Simulation summary

When InAu<sub>2</sub>Sb (space group No. 166) is calculated with PET-OMAD-S (machine-learned potential), the volume is 22 Å³/atom.

When Cd<sub>2</sub>OS (space group No. 156) (at 0.5 GPa) is calculated with r2SCANh, the volume is 20 Å³/atom.

We ran PET-OMat-S (machine-learned potential) on MgYAlGe<sub>2</sub> (space group No. 156) and found that its volume is 22 Å³/atom.

When Eu<sub>2</sub>Mg<sub>2</sub>SiGe (space group No. 26) is calculated with HSE06, the volume is 25 Å³/atom.

We ran r2SCAN on Nb<sub>5</sub>Ni (space group No. 65) (-2% biaxial strain parallel to (001)) and found that its volume is 16 Å³/atom. In the lab, unstrained Nb5Ni (Fd-3m) shows a volume of 16.44 Å³/atom (diffraction).

When GaCl<sub>2</sub>I (space group No. 12) (at 3 GPa) is calculated with r2SCAN+D3(BJ), the volume is 28 Å³/atom.

We ran HISS on Mg2PtSn (space group P63/mmc) and found that its volume is 19 Å³/atom.

We ran r2SCAN-L on ZrAu3 (space group P63/mmc) and found that its volume is 19 Å³/atom.

We ran PBEsol on ordered Ti<sub>0.5</sub>Zr<sub>0.5</sub>C (space group No. 166) and found that its volume is 11 Å³/atom.

When Cs<sub>2</sub>TiF<sub>4</sub>Cl<sub>2</sub> (space group No. 12) is calculated with PET-OMat-S (machine-learned potential) (remark: doubtful: it relaxed to a cell whose proportions differ from the given one's by over 8%), the volume is 30 Å³/atom.

When YHfP2 (space group C2/m) is calculated with r2SCAN, the volume is 20 Å³/atom.

We ran LDA on PtCu2Ga (space group P4/mmm) and found that its volume is 13 Å³/atom.

We ran AM05 on Sr<sub>2</sub>YScPt<sub>4</sub>Zn<sub>2</sub> (space group No. 21) and found that its volume is 21 Å³/atom.

When ordered SnS<sub>0.75</sub>Se<sub>0.25</sub> (space group No. 47) is calculated with PET-OMat-S (machine-learned potential), the volume is 26 Å³/atom.

We ran PET-OMAD-S (machine-learned potential) on Pb3Se2Te (space group P-3m1) and found that its volume is 30 Å³/atom.

When RbKTe (space group No. 129) is calculated with r2SCAN, the volume is 45 Å³/atom.

When Li<sub>2</sub>MgPbSe<sub>4</sub> (space group No. 82) is calculated with PBEsol, the volume is 26 Å³/atom.

We ran rVV10 on β-vanadia (uniaxial strain ∥ [100]: -1.2%) and found that its volume is 12 Å³/atom. In experiments on unstrained V2O5 (Pmmn), the volume is 12.91 Å³/atom (diffraction).

When Mg3Zn2Se5 (space group I-4m2) is calculated with r2SCAN, the volume is 25 Å³/atom.

We ran PBEsol on ordered In<sub>0.5</sub>Al<sub>0.5</sub>P (space group No. 115) and found that its volume is 23 Å³/atom.

We ran PBEsol on BaAu<sub>2</sub> (space group No. 191) and found that its volume is 27 Å³/atom. When it is measured, the volume is 27.44 Å³/atom (diffraction).

We ran OFR2 on HfTaSi<sub>2</sub> (space group No. 123) and found that its volume is 16 Å³/atom.

We ran HSE06+D3(BJ) on LuSc<sub>3</sub>C<sub>2</sub>Cl<sub>4</sub> (space group No. 6) and found that its volume is 18 Å³/atom.

When GeSi7 (space group Cmm2) is calculated with SCAN+rVV10, the volume is 21 Å³/atom.